DFT results

CsLaOs2O7 [P4/mmm] by r²SCAN => formation energy -1.84 eV per atom
RbK2ScF6 [P2_1/c] by r²SCAN => formation energy -3.55 eV per atom
LiAuGeO4 [Imma] by r²SCAN => formation energy -1.25 eV per atom
norsethite BaMg(CO3)2 [R-3m] by PBE => formation energy -2.15 eV per atom; vs expt.: formation enthalpy = -2351 kJ/mol, or -2.437 eV/atom (powder, 298.15 K, temperature dependence of the solubility product)
Na5LiO3 [Amm2] by PBE => formation energy -1.22 eV per atom
UB [Cmcm] by r²SCAN => formation energy -0.40 eV per atom
Cs3Co2O5 [Ama2] by r²SCAN+rVV10 => formation energy -1.47 eV per atom
NiO2 [Pnnm] by PBE => formation energy -0.58 eV per atom
Co21Os2B6 [Fm-3m] by r²SCAN => formation energy -0.06 eV per atom
TaNiPt [P3_112] by r²SCAN => formation energy -0.54 eV per atom
FeB2O3F2 [Cm] by r²SCAN+U => formation energy -2.58 eV per atom
BaSr2Ti2O7 [I4/mmm] by r²SCAN => formation energy -3.37 eV per atom
RbU2O6 [P4/nmm] by r²SCAN => formation energy -3.20 eV per atom
C3H3S2I [P-1] by HSE06+D3 => formation energy 0.05 eV per atom
Cs2NaNbSn5 [Cmcm] by PBE => formation energy -0.18 eV per atom
Lu(OH)Cl2 [C2/m] by r²SCAN+D4 => formation energy -2.38 eV per atom